[HSE06@PBE] ordered W0.75Mo0.25S2 [#25], +1.6% biaxial (010) strain at constant perpendicular cell length: calculated band gap = 1.3 eV; vs experiment: W0.75Mo0.25S2 (alloy, P63/mmc): band gap 2.27 eV (1 layer, 300 K, scanning tunnelling spectroscopy)
[PBE0] ordered In0.6Ga0.2Al0.2As [#160]: calculated band gap = 1.2 eV
[revPBE] wurtzite InAs [#186], -4.5% biaxial (0001) strain at constant perpendicular cell length: calculated band gap = 0.0 eV; vs experiment: InAs (wurtzite, P63mc): band gap 0.44 eV (nanostructure, 300 K, polarized photocurrent spectroscopy)
[HSE] SrCd2As2 [P-3m1]: calculated band gap = 1.0 eV
[GGA-PBEsol] ordered W0.5Mo0.5N [#187], +1.8% shear, axes [11-20] and [0001]: calculated band gap = 0.0 eV
[HSE06@PBE] ordered CdS0.5Te0.5 [#8]: calculated band gap = 1.1 eV
[HSE06@PBE] In1 Se1 [#58]: calculated band gap = 1.4 eV; vs experiment: In1 Se1 (γ (In1 Se1-I)): band gap 1.27 eV (298 K)
[HSE06@PBE] ordered Sn0.5Ge0.5O2 [#14], +3% (001) biaxial strain: calculated band gap = 2.2 eV
[GGA-PBEsol] Sn4Se3S [Pm-3m] (remark: doubtful: the gap is so narrow that the bands may be crossed or inverted): calculated band gap = 0.0 eV; vs experiment: Sn4Se3S (alloy, Pnma): band gap 0.99 eV (77 K)
[HSE06@PBE] ordered WSe0.25S1.75 [#160], -1% (0001) biaxial strain: calculated band gap = 1.4 eV
[r²SCAN] HfNiGe2 [Pmc21]: calculated band gap = 0.0 eV
[LDA] ZnIn5 [R32], +1% biaxial strain in the (0001) plane: calculated band gap = 0.0 eV
[GGA-PBE] α-quartz SiO2 [P3221]: calculated band gap = 5.7 eV; vs experiment: band gap 9.0 eV (quartz, approximate)
[HSE06@PBE] AgInI2 [I4/mcm], +2% biaxial strain in the (110) plane, other dimensions held: calculated band gap = 1.5 eV
[WC] AlB2-type YB2: calculated band gap = 0.0 eV; vs experiment: band gap 0 eV (metallic, no gap)
[RPBE] wolframite-type ScTaO4 [P2/c]: calculated band gap = 4.2 eV
[WC] ordered LaGa0.5Al0.5O3 [#123]: calculated band gap = 3.4 eV
[rev-vdW-DF2] Fe1 Se1 [#67], +0.5% (001) biaxial strain: calculated band gap = 0.0 eV
[HSE] Al1 Cs2 I6 Li1 [#123]: calculated band gap = 0.8 eV
[PBE+D3(BJ)] In1 N1 P1 Sb1 [#156], +1% (0001) biaxial strain: calculated band gap = 0.2 eV
[GGA-PBE] ordered Sc0.5In0.5N [#12], +1% (001) biaxial strain: calculated band gap = 1.4 eV
[GGA-PBE] Mg1 Te6 Zn5 [#146]: calculated band gap = 1.4 eV
[LDA (VWN)] Al2NP [R3m], +1.5% biaxial strain in the (0001) plane: calculated band gap = 0.0 eV
[r²SCAN] ordered AgAl0.5Ga0.5Se2 [#82]: calculated band gap = 1.1 eV